Calculated properties

AgNiTiO4 (Imma) | PBE+U | lattice constant a: 6.099 Å | lattice constant b: 6.469 Å | lattice constant c: 8.450 Å
LaMn4Al8 (I4/mmm), -2.25% biaxial strain in the (001) plane | DFT-PBEsol | lattice constant a: 8.641 Å | lattice constant c: 5.182 Å | density: 4.932 g/cm³ | mean distance to the nearest neighbour: 2.594 Å | shortest distance from La to its first shell of neighbours: 2.949 Å | longest distance from La to its first shell of neighbours: 3.318 Å [experiment: unstrained LaMn4Al8 (ThMn12 type, I4/mmm): a = 9.02, c = 5.16 Å]
GeSiCSn (No. 8), +0.75% (100) biaxial strain | DFT-PBE | lattice constant a: 12.74 Å | lattice constant b: 3.549 Å | lattice constant c: 7.056 Å | density: 4.912 g/cm³ | mean distance to the nearest neighbour: 2.091 Å | shortest distance from Ge to its first shell of neighbours: 2.330 Å
Al4B3P7 (No. 8), -0.5% (001) biaxial strain | DFT-PBE | lattice constant a: 15.84 Å | lattice constant b: 3.535 Å | lattice constant c: 8.867 Å | density: 2.582 g/cm³ | mean distance to the nearest neighbour: 2.111 Å | shortest distance from Al to its first shell of neighbours: 2.289 Å
brizziite (NaSbO3), +0.5% (0001) biaxial strain | DFT-PBEsol | lattice constant a: 5.362 Å | lattice constant c: 15.97 Å | density: 4.829 g/cm³ | mean distance to the nearest neighbour: 2.067 Å | shortest distance from Sb to its first shell of neighbours: 2.003 Å | longest distance from Sb to its first shell of neighbours: 2.032 Å [experiment: unstrained NaSbO3 (brizziite, R-3): a = 5.301, c = 15.932 Å, density 4.82 g/cm³ (specific gravity)]
ordered Sn0.125Si0.875 (No. 6), +0.75% (100) biaxial strain | DFT-PBE | lattice constant a: 6.515 Å | lattice constant b: 3.977 Å | lattice constant c: 6.905 Å | density: 2.926 g/cm³ | mean distance to the nearest neighbour: 2.399 Å | shortest distance from Si to its first shell of neighbours: 2.335 Å
TaNbSb2O10 (No. 6), -1.2% (001) biaxial strain | DFT-PBEsol | lattice constant a: 6.670 Å | lattice constant b: 3.778 Å | lattice constant c: 7.771 Å | density: 5.969 g/cm³ | mean distance to the nearest neighbour: 1.924 Å | shortest distance from Nb to its first shell of neighbours: 1.855 Å
B2 ScPt (Pm-3m) | DFT-PBEsol | lattice constant a: 3.258 Å | density: 11.52 g/cm³ | mean distance to the nearest neighbour: 2.822 Å [experiment: a = 3.268 Å (CsCl type)]
Fe3Rh2Co3Ga2 (P4mm) | DFT-PBE | lattice constant a: 2.930 Å | lattice constant c: 14.58 Å | density: 9.146 g/cm³ | mean distance to the nearest neighbour: 2.506 Å
delafossite AgCrO2 (R-3m) | DFT-PBE (remark: not the ground state) | lattice constant a: 3.017 Å | lattice constant c: 18.74 Å | density: 6.472 g/cm³ | mean distance to the nearest neighbour: 2.036 Å [experiment: a = 2.985, c = 18.51 Å (delafossite type, X-ray diffraction), density 6.63 g/cm³ (delafossite type)]
K2PO3F (No. 62), +2.4% axial strain in the [100] direction | DFT-r2SCAN | lattice constant a: 7.727 Å | lattice constant b: 5.904 Å | lattice constant c: 10.00 Å | density: 2.564 g/cm³ | mean distance to the nearest neighbour: 1.867 Å | shortest distance from P to its first shell of neighbours: 1.504 Å [experiment: K2PO3F (Pnma): a = 7.543, b = 5.953, c = 10.16 Å (Structure determination, on the paper's own axes)]
InGa3Se3S (P3m1) | PBE+D3(BJ) | lattice constant a: 3.787 Å | lattice constant c: 15.96 Å | density: 4.968 g/cm³ | mean distance to the nearest neighbour: 2.484 Å | shortest distance from S to its first shell of neighbours: 2.405 Å | longest distance from S to its first shell of neighbours: 2.405 Å
NaLa4VO8 (Cmmm) | PBE+U | lattice constant a: 5.654 Å | lattice constant b: 12.48 Å | lattice constant c: 5.717 Å
Ga2AsN (No. 8) | DFT-PBEsol | lattice constant a: 6.218 Å | lattice constant b: 10.68 Å | lattice constant c: 5.832 Å | density: 5.872 g/cm³ | mean distance to the nearest neighbour: 2.085 Å | β of the conventional cell: 90.08 °
AgSnTeSe (R3m) | DFT-PBE | lattice constant a: 4.194 Å | lattice constant c: 20.28 Å | density: 6.983 g/cm³ | mean distance to the nearest neighbour: 2.905 Å
BaBiO2Cl (No. 63), +2% (001) biaxial strain | DFT (LDA) | lattice constant a: 5.898 Å | lattice constant b: 12.80 Å | lattice constant c: 5.581 Å | density: 6.521 g/cm³ | mean distance to the nearest neighbour: 2.478 Å | shortest distance from O to its first shell of neighbours: 2.179 Å [experiment: BaBiO2Cl (Cmcm): a = 5.88, b = 12.945, c = 5.677 Å (single crystal, single-crystal X-ray diffraction, on the paper's own axes)]